crystal; symmetry; system; functional; remark; result; measured
ordered CuIn0.5Ga0.5O2; Pnnm; (100) in-plane biaxial strain of -1%; PBE; -; electron effective mass 0.47 m0; -
ordered Mg0.6Zn0.4O; R-3m; ε_[1-100] = -3%, uniaxial; rigid-ion Morse (force field); -; mean atomic volume 9.2 Å3/atom; -
Ge2Hf2NiPt; P-4m2; -; r2SCAN; -; mean atomic volume 17.8 Å3/atom; -
CKNTe; Pbcm; -; PET-OMAD-S (machine-learned potential); -; formation enthalpy -0.12 eV per atom; -
AsGa; F-43m; in the GaP lattice; PBE; -; birefringence Δn (ne − no) 0.000; -
CeCu9Mg2; P6_3/mmc; (11-20) in-plane biaxial strain of -3%; MACE-MPA-0 (machine-learned potential); -; "strain energy per atom 13.93 meV/atom; mean in-plane stress (negative in compression) -5.120 GPa"; -
Co3Fe4Pt; Cmmm; ε_[010] = -1%, uniaxial; MACE-MPA-0 (machine-learned potential); -; mean atomic volume 12.3 Å3/atom; -
ordered Na0.5Li0.5CoO2; Pmm2; -; PET-OMAD-S (machine-learned potential); without LO-TO splitting; highest-frequency Γ mode without LO–TO splitting 639 cm⁻¹; -
Co2CuPtAl4; P1; +0.8% uniaxial strain along [001]; PBEsol; -; "DOS within ~0.2 eV of EF 0.686 states/eV per atom; strain energy per atom 0.461 meV/atom; axial stress under uniaxial loading (tensile positive) 1.474 GPa"; -
Ca3CoK3Sb4; P6_3mc; -; PBE; -; highest spin magnetic moment among all atomic sites 1.280 μ_B; -
cubic perovskite BaO3Zr; -; -; LAK; -; calculated band gap Eg 3.89 eV; band gap 5.0 eV (perovskite, powder, optical spectroscopy)
tetragonal Fe2As; P4/nmm; +0.75% biaxial strain in the (001) plane; PET-OMat-S (machine-learned potential); -; "strain energy per atom 0.727 meV/atom; mean in-plane stress (negative in compression) 1.152 GPa"; -
β-BiI; -; ε_[100] = +1%, uniaxial; r2SCAN+D3(BJ); -; "lattice parameter along the a axis 14.99 Å; lattice parameter b 4.363 Å; unit cell dimension c 10.61 Å; ρ 6.794 g/cm3; avg. NN distance rNN 3.082 Å; d_min(I–first shell) 3.111 Å"; BiI (C2/m): a = 14.359, b = 4.423, c = 10.481 Å (single crystal, 302 K, single-crystal X-ray diffraction, on the paper's own axes)
O2Ti (anatase); -; under an applied pressure of 12 GPa; rigid-ion Morse (force field); -; mean atomic volume 10.8 Å3/atom; O2Ti (I41/amd) at ambient pressure: volume 11.35 Å³/atom (298 K, diffraction)
ordered ReS1.5Se0.5; P3m1; -; revTPSS; doubtful: it includes the strain energy of another functional's geometry; formation enthalpy -0.21 eV per atom; -
In2AlAs2Sb; P3m1; -; LDA; -; lowest zone-center optical phonon frequency (negative if imaginary) 34.55 cm⁻¹; -